First-principles data

PBEsol predicts that GeBi<sub>2</sub>Te<sub>4</sub> (I-4m2, no. 119) has a formation energy of -0.05 eV/atom. Experimentally, GeBi2Te4 (alloy, R-3m) has a formation enthalpy of -114 kJ/mol, or -0.1688 eV/atom (quantitative DTA).
PBEsol gives LaYAl<sub>2</sub>O<sub>6</sub> (R32, no. 155) a formation energy of -3.37 eV/atom.
MACE-MPA-0+D3(BJ) (machine-learned potential) gives PbGePAs (R3m, no. 160) a formation energy of 0.14 eV/atom.
MACE-MPA-0 (machine-learned potential) gives SiSSe (I2<sub>1</sub>2<sub>1</sub>2<sub>1</sub>, no. 24) a formation energy of -0.52 eV/atom.
PBE predicts that CaPdCoP<sub>2</sub> (I-4m2, no. 119) has a formation energy of -0.76 eV/atom.
MACE-MPA-0 (machine-learned potential) predicts that ZrTi<sub>2</sub>NbSi<sub>8</sub> (Pmm2, no. 25) has a formation energy of -0.55 eV/atom.
PBE predicts that BaCaHf<sub>2</sub>O<sub>6</sub> (I4mm, no. 107) has a formation energy of -3.38 eV/atom.
r²SCAN+D3(BJ) predicts that HgZnSe<sub>2</sub> (P3m1, no. 156) (remark: doubtful: it includes the strain energy of another functional's geometry) has a formation energy of -0.51 eV/atom.
PBE predicts that Mn<sub>7</sub>Ni<sub>6</sub>Ga<sub>13</sub> (R-3m, no. 166) has a formation energy of -0.18 eV/atom.
PET-MAD-S 1.6 (machine-learned potential) predicts that HfWN2 (P-6m2) (P-6m2 order with 62% unlike pairs) has a formation energy of -1.09 eV/atom.
PBE predicts that Pb<sub>2</sub>ZrSnO<sub>6</sub> (I4mm, no. 107) has a formation energy of -1.95 eV/atom.
revTPSS predicts that SiGeO<sub>4</sub> (I4<sub>1</sub>md, no. 109) (remark: doubtful: it includes the strain energy of another functional's geometry) has a formation energy of -2.22 eV/atom.
PBE gives Zn<sub>2</sub>Sc<sub>2</sub>AlGaO<sub>8</sub> (Pm, no. 6) (remark: doubtful: it includes the strain energy of another functional's geometry) a formation energy of -2.50 eV/atom.
PBE gives WSSe (Imm2, no. 44) (remark: doubtful: it includes the strain energy of another functional's geometry) a formation energy of -0.71 eV/atom.
TPSS predicts that Ga5AlSb6 (Cm) (remark: doubtful: it includes the strain energy of another functional's geometry) has a formation energy of -0.12 eV/atom.
LDA gives orthorhombic cobalt ditelluride (remark: doubtful: it includes the strain energy of another functional's geometry) a formation energy of -0.26 eV/atom. When it is measured, the formation enthalpy is -0.282 eV/atom (measured at 603-723 K, corrected to 298 K with estimated heat capacity change, emf cell).
PBE gives K<sub>2</sub>Ag<sub>2</sub>SiGeO<sub>6</sub> (C2, no. 5) (remark: doubtful: it includes the strain energy of another functional's geometry) a formation energy of -1.51 eV/atom.
PBEsol gives Na<sub>3</sub>YF<sub>6</sub> (sodium hexafluoroyttrate) (Fm-3m, no. 225) a formation energy of -3.13 eV/atom.
MS2 gives Pb3SSeTe (P3m1) a formation energy of -0.46 eV/atom.
vdW-DF-C09 predicts that Cd<sub>2</sub>SSe (Cm, no. 8) has a formation energy of -0.62 eV/atom.
PBE predicts that ZrSn<sub>3</sub>O<sub>6</sub> (P4/mmm, no. 123) (remark: doubtful: it includes the strain energy of another functional's geometry) has a formation energy of -1.78 eV/atom.
LDA gives TiSiO4 (F-43m) a formation energy of -3.07 eV/atom.
LDA predicts that InGa<sub>3</sub>Se<sub>4</sub> (P3m1, no. 156) (remark: doubtful: it includes the strain energy of another functional's geometry) has a formation energy of -0.52 eV/atom.
r²SCAN gives Mg2GeSiO6 (R3) (remark: doubtful: it includes the strain energy of another functional's geometry) a formation energy of -2.69 eV/atom.